First-principles data

AuCoRh2 (I-4m2, #119) | SevenNet-l3i5 (machine-learned potential) (remark: without LO-TO splitting) | highest zone-center phonon 179 cm-1
Au2HPS4 (P1, #1), (001) biaxial strain, ε∥ = +3%, ε⊥ = 0 | DFT-PBEsol (remark: without LO-TO splitting) | highest zone-center phonon 2490 cm-1
germanium(IV) sulfide (P3_121, #152) | optB88-vdW (remark: without LO-TO splitting) | highest zone-center phonon 373 cm-1
hexagonal LiO (P63/mmc) | DFT-PBEsol (remark: without LO-TO splitting) | highest zone-center phonon 829 cm-1 [observed: highest zone-centre phonon = 790 cm⁻¹ (powder, Raman)]
L12 FePt3 | DFT-PBEsol (remark: not the ground state; without LO-TO splitting) | highest zone-center phonon 194 cm-1
Ga2In3Rh (Immm, #71) | HSEsol (remark: without LO-TO splitting) | highest zone-center phonon 209 cm-1
ZnBiCl (Cmcm) | r2SCAN+D3(BJ) (remark: without LO-TO splitting) | highest zone-center phonon 224 cm-1
KO4Rb2Tc (I-4, #82) | DFT-r2SCAN (remark: without LO-TO splitting) | highest zone-center phonon 802 cm-1
KNa2As (Fm-3m) | DFT-PBEsol (remark: without LO-TO splitting) | highest zone-center phonon 166 cm-1
C2GaSnV4 (P-6m2, #187) | DFT-r2SCAN (remark: without LO-TO splitting) | highest zone-center phonon 670 cm-1
Ba2IrO6Pd (Fm-3m, #225), at the lattice parameters of Ba2IrNiO6 | DFT-PBEsol (remark: doubtful; without LO-TO splitting) | highest zone-center phonon 653 cm-1
ordered GaTe0.5S0.5 (P6_3mc, #186), under 2 GPa | r2SCAN+D3(BJ) (remark: without LO-TO splitting) | highest zone-center phonon 324 cm-1
NbRhZn (I4mm, #107) | PET-OMat-S (machine-learned potential) (remark: without LO-TO splitting) | highest zone-center phonon 231 cm-1
Al3Cu2 (P-3m1, #164), applied [11-20]–[0001] shear of +3.6% | PET-OMat-S (machine-learned potential) (remark: without LO-TO splitting) | highest zone-center phonon 347 cm-1
LaOsSc (P4/nmm, #129) | DFT-PBEsol (remark: without LO-TO splitting) | highest zone-center phonon 265 cm-1
GaIn2N3 (P-3m1, #164) | DFT-PBEsol (remark: without LO-TO splitting) | highest zone-center phonon 558 cm-1